| crystal | symmetry | system | method | remark | valence band maximum below the vacuum level [eV] | experiment |
|---|---|---|---|---|---|---|
| CaCsAs | P4/nmm, no. 129 | (001) surface | r2SCAN+rVV10 | - | 2.14 | - |
| Al2MgO4 spinel | - | (100) surface | r²SCAN | - | 6.53 | - |
| Cu6SnO8 | Fm-3m | (110) surface | r2SCAN+U+rVV10 | - | 5.97 | - |
| WCrO6 | P-1, no. 2 | (10-2) surface, treated as non-magnetic | r2SCAN+U+rVV10 | - | 8.77 | - |
| C3S2 | Cmce, no. 64 | (001) surface | r2SCAN+rVV10 | - | 6.05 | - |
| Sn3O4 | P21/c, no. 14 | (100) surface | r²SCAN | - | 5.36 | - |
| Ca5SnTe6 | P-3m1 | (0001) surface | r2SCAN+rVV10 | - | 4.95 | - |
| Ca4TeS3 | P21/m | (20-1) surface | r2SCAN+rVV10 | - | 4.12 | - |
| Hf6YN9 | R-3, no. 148 | (0001) surface | PBEsol | - | 3.26 | - |
| VAl3O6 | P2/c, no. 13 | (001) surface | r2SCAN+U | - | 4.79 | - |
| VGd2O2Se2 | C2/m, no. 12 | (001) surface | r²SCAN | - | 3.59 | - |
| α-V2Zn3O8 | - | (130) surface | r²SCAN | - | 7.93 | - |
| Bi2Si3S9 | P63/m, no. 176 | (0001) surface | r2SCAN+rVV10 | - | 5.47 | - |
| β-CsBiS2 | P21/c | (100) surface | r²SCAN | - | 4.24 | - |
| InNaGeO4 | Pnma, no. 62 | (010) surface | r²SCAN | - | 6.21 | - |
| B1 MgS | - | (100) surface | r²SCAN | - | 5.72 | - |
| UDyO4 | I41/amd, no. 141 | (112) surface | r²SCAN | 4f levels left out | 4.36 | - |
| (XeF2)(TeF6) | R-3 | (01-12) surface | r2SCAN+rVV10 | - | 8.45 | - |
| Ti6LaN9 | P-31m, no. 162 | (0001) surface | r²SCAN | - | 2.38 | - |
| ordered Ge0.5Si0.5 | R-3m, no. 166 | (10-17) surface | r²SCAN | - | 4.74 | - |
| MnTe | F-43m | (110) surface | r2SCAN+rVV10 | - | 5.81 | MnTe (P63mc): ionisation energy 5 eV (film, UPS work function plus XPS valence-band maximum) |
| BeGaSiN3 | C222 | (101) surface | r²SCAN | - | 6.08 | - |
| Na2BaTe2 | P-3m1 | (0001) surface | r²SCAN | - | 4.06 | - |
| VMgO2 | R-3m, no. 166 | (10-14) surface | r2SCAN+U+rVV10 | - | 2.26 | - |
| Mg3MoO12S2 | I41/amd, no. 141 | (103) surface | r²SCAN | - | 7.31 | - |
| olivine-type LuNaSiO4 | - | (001) surface | r²SCAN | - | 5.77 | - |
| IrSiTe | P21/c | (100) surface | r2SCAN+rVV10 | - | 5.28 | - |
| RuSeS | P213, no. 198 | (100) surface | r²SCAN | - | 5.16 | - |
| VAlSiO5 | Pnma, no. 62 | (010) surface | r²SCAN | - | 6.49 | - |
| Ac3AlO6 | Cmc21 | (110) surface | r²SCAN | - | 4.38 | - |
| Ag2SiSe3 | Cmc21, no. 36 | (100) surface | r2SCAN+rVV10 | - | 5.71 | - |
| Hf3Ba3NaO8F3 | P4/nmm, no. 129 | (001) surface | r2SCAN+rVV10 | - | 5.63 | - |